DFT results

Formula; Space group; Method; Remark; Computed Eg [eV]; experiment
NaLi₂Ba₄AgB₄S₁₂; Pc; DFT-HSE06; -; 3.52; -
magnesium orthosilicate (Mg₂SiO₄); P3̄m1; DFT-HSE06; -; 6.67; Mg2SiO4 (forsterite, olivine, Pnma): band gap = 8.8 eV (approximate)
lithium metaborate (LiBO₂); I4̄2d; DD-RSH-CAM; -; 11.69; LiBO2 (P21/c): optical gap = 7.56 eV (vacuum-UV transmission cutoff)
KLiSn₂Te₃; P6₃/mmc; r2SCANh; -; 1.44; -
Pb2FeOsO6; Imma; DFT-HSE06; -; 0.00; -
alpha-rhodium(III) oxide; -; DD-RSH-CAM with spin-orbit coupling; -; 2.59; band gap = 1.4 eV (I)
MoO2Cl2; Cc; DFT-r2SCAN; -; 2.48; -
RbErCdCl₆; P312; DFT-HSE06; 4f levels left out; 5.76; -